DFT results

crystal; symmetry; system; experiment; method; result
Zr4TaN4 (zirconium tantalum nitride); I4/m, No. 87; -; -; r2SCAN+rVV10; "shear modulus 146 GPa; Young's modulus 366 GPa"
CsNbN2; Fd-3m; (110) surface; -; r2SCAN meta-GGA; surface energy 1.30 J/m2
BaCo2Ge2 (barium cobalt germanide); I4/mmm, No. 139; -; -; r2SCAN meta-GGA; formation energy -0.33 eV/atom
wurtzite-kesterite Ag2ZnSiS4; -; -; -; an optimally tuned hybrid (PBE-based); "tuned share of exact exchange at short range 30.5 %; spread of the Wannier function that it's tuned on 2.03 Å²"
ilmenite-type MgSnO3; R-3; neutral O vacancy; -; r2SCAN with the RPA's correction; energy of a vacancy of O with the RPA's correction 4.87 eV
BiTa3O9; P21/m; -; -; r2SCAN meta-GGA; "density 8.87 g/cm³; energy above competing phases 11 meV/atom; cohesive energy 6.76 eV/atom"
TaCo; R-3m; -; -; r2SCAN meta-GGA; "density 14.25 g/cm³; energy above competing phases 67 meV/atom; cohesive energy 6.48 eV/atom; states at Fermi level 0.81 per eV per atom"
LiMg6InO8 (lithium magnesium indium oxide); Fm-3m, No. 225; -; -; r2SCAN meta-GGA; "density 4.24 g/cm³; cohesive energy 5.00 eV/atom"
Ba5Nb3O12F; P63/m; -; -; r2SCAN+rVV10; calculated band gap 5.04 eV
Mn2RuSi; F-43m; -; -; r2SCAN meta-GGA; "largest atomic moment 3.38 μB; magnetisation 0.00 T; size of the spin polarisation at Fermi level 0.00 %; lead of parallel spins over the best other order -168 meV per magnetic atom"
NiAs-type NiTe; P63/mmc; -; density = 8.37 g/cm³ (NiAs type, powder, X-ray density), cohesive energy = 660 kJ/mol (heats of formation); r2SCAN meta-GGA; "density 8.36 g/cm³; energy above competing phases 46 meV/atom; cohesive energy 3.61 eV/atom; states at Fermi level 0.62 per eV per atom"
Zr4BN2(20-1); C2/m, No. 12; -; -; r2SCAN meta-GGA; work function 3.19 eV
In3SbSe2; I4/mmm, No. 139; -; -; r2SCAN+rVV10; "shear modulus 29 GPa; Young's modulus 75 GPa"
ordered ScIn0.75Ga0.25; P4/mmm, No. 123; -; -; r2SCAN meta-GGA; bulk modulus 74 GPa
Pm4HgSe3; I4/mmm; -; -; GGA-PBEsol; volume 26.0 Å³/atom
1T-TaS2; P-3m1; (0001) surface; TaS2 (P-3m1): work function = 5.2 eV; r2SCAN+D4; work function 5.17 eV
Sr4Cr3O9 (strontium chromium oxide); P3, No. 143; -; -; r2SCAN meta-GGA; "shear modulus 66 GPa; Young's modulus 168 GPa"
Ba3LaO4 (barium lanthanum oxide); R-3m, No. 166; -; -; r2SCAN meta-GGA; volume 20.3 Å³/atom
Co5Si; Pmmn; (120) surface; -; r2SCAN meta-GGA; surface energy 2.21 J/m2
β-Li2BeSiO4; -; -; -; r2SCAN meta-GGA; "depth of the self-trapped hole's level 2.38 eV; hole self-trapping energy 0.831 eV"
Ca5ZnO6 (calcium zinc oxide); C2/m, No. 12; -; -; HSE06 hybrid DFT; magnetic moment 0.00 μB/atom
intermetallic Y12Cu5In; Immm, No. 71; -; -; r2SCAN meta-GGA; magnetic moment 0.00 μB/atom
Sr8Pd23NbO32 (strontium palladium niobium oxide); Imm2, No. 44; -; -; r2SCAN meta-GGA; "density 7.72 g/cm³; energy above competing phases 71 meV/atom; cohesive energy 4.58 eV/atom; states at Fermi level 0.18 per eV per atom"
Ag2CdSiTe4; I-42m, No. 121; -; -; HSE06 with spin-orbit coupling where it matters, at 300 K; density-of-states mass of the holes in HSE06 0.36 mₑ